Calculations on Hg3S2Te (Imm2) with r²SCAN yield an E_f of -0.20 eV/atom.
With PET-MAD-S 1.6 (machine-learned potential), we obtain for BaLaS2F (P4/nmm) a min. optical phonon freq. at Γ (imag. as negative) of 25.34 cm-1.
With r²SCAN, we obtain for HfPtPb (F-43m) (on the lattice of HfNiPb) a mean NN distance of 2.665 Å and a mean Pt-site bond distance (CN = 8) of 2.665 Å.
Calculations on HgSnF6 (R-3) with BLYP yield a calculated VBM–CBM gap of 2.54 eV.
With LDA, we obtain for Ca4SnPbTe6 (C2/m) (remark: doubtful: it includes the strain energy of another functional's geometry) an E_f of -1.20 eV/atom.
Calculations on Ga3P2As (I-4m2) (-2% biaxial strain in the (001) plane) with PBEsol yield an E_strain of 7.747 meV atom⁻¹ and a mean in-plane normal stress in the tension-positive convention of -2.841 GPa.
Calculations on 3R-ScCuO2 (-2.4% axial strain along [1-100] at fixed cross-section) with r2SCAN+D3(BJ)-ATM yield a low-frequency dielectric constant of 11.9.
Calculations on B4AlN2As3 (R3m) with WC yield a D(E) averaged from about 0.2 eV below to about 0.2 eV above EF of 0.059 states/eV per atom.
With vdW-DF3-opt2, we obtain for GaPO4 (gallium phosphate) (I-4) (ε_[110] = +1%, uniaxial) an average volume per atom of 14.4 Å³ per atom. In the lab, unstrained GaPO4 (P3121) shows a volume of 12.60 Å³/atom (173 K, diffraction).
With vdW-DF, we obtain for Na2LaTlI6 (R3) a hole effective mass (harmonic mean over directions) of 1.858 m_e.
With r²SCAN, we obtain for BaMgCu2 (R-3m) (remark: without LO-TO splitting) a highest Γ-point phonon frequency of 280 cm-1.
With r²SCAN, we obtain for PdSi (palladium monosilicide) (Cmcm) an E_f of -0.34 eV/atom. When PdSi (Pnma) is measured, the formation enthalpy is -57.8 kJ/mol.
Calculations on Cd2ZnS2Te (I-4m2) with r2SCAN+rVV10 yield a calculated VBM–CBM gap of 0.97 eV.
With HSE06, we obtain for Hf2Ge (I4/mcm) (ε_[100] = +3%, uniaxial) a calculated VBM–CBM gap of 0.00 eV. When unstrained Hf2Ge (I4/mcm) is measured, the band gap is 0 eV (metallic, no gap).
Calculations on YMnF6 (Fm-3m) with r²SCAN (remark: doubtful: the run may have ended in a false, metastable or unconverged electronic or spin state; without LO-TO splitting) yield a highest Γ-point phonon frequency of 593 cm-1.
With r2SCAN+D3(BJ), we obtain for AgI (silver iodide) (P-3m1) (remark: without LO-TO splitting) a highest Γ-point phonon frequency of 122 cm-1. In experiments on AgI (P63mc), the highest zone-centre phonon is 112 cm⁻¹ (nanostructure, Raman scattering).